When weberite-type Na2Te2O7 is calculated with r2SCAN+rVV10, the volume is 12.3 Å³ per atom. We ran r²SCAN on tetragonal ordered Cd0.5Zn0.5S (space group P-4m2) and found that its volume is 22.3 Å³ per atom. We ran r²SCAN on monoclinic Sr8Mn2FeN8 (space group C2/m) and found that its volume is 18.9 Å³ per atom. When rhombohedral ordered ZnTe0.25Se0.75 (space group R3m) is calculated with r2SCAN+rVV10, the volume is 23.8 Å³ per atom. When Hg8Zn3RuTe12 (space group P1) (no spin) is calculated with r2SCAN+rVV10, the volume is 32.0 Å³ per atom. When hexagonal manganese monogermanide (space group P6/mmm) is calculated with r²SCAN, the volume is 15.2 Å³ per atom. When orthorhombic Ba2CdP2 (space group Cmc2_1) is calculated with r²SCAN, the volume is 30.8 Å³ per atom. When rhombohedral ordered Cd0.8Zn0.2O (space group R3m) is calculated with r²SCAN, the volume is 15.3 Å³ per atom. When rhombohedral silicon monotelluride (space group R3m) is calculated with r²SCAN, the volume is 25.3 Å³ per atom. When trigonal MnZrI6 (space group P-31c) is calculated with r2SCAN+rVV10, the volume is 37.5 Å³ per atom. When Li2ZnSnO4 (space group P2/m) is calculated with HSE06, the volume is 9.9 Å³ per atom. When SrLa31 (space group Pm-3m) is calculated with r²SCAN, the volume is 38.9 Å³ per atom. When Hf2Sb3Te (space group Pnnm) is calculated with r²SCAN, the volume is 24.8 Å³ per atom. When rhombohedral Ca6ScCr(BO3)6 (space group R-3) is calculated with HSE06, the volume is 11.0 Å³ per atom. When tetragonal SrBe2N2 (space group I4/mcm) is calculated with r²SCAN, the volume is 11.8 Å³ per atom. Measurements on it find a volume of 11.93 Å³/atom (diffraction). When orthorhombic Mn2Fe3Ga3 (space group Pmmm) is calculated with r²SCAN, the volume is 12.9 Å³ per atom.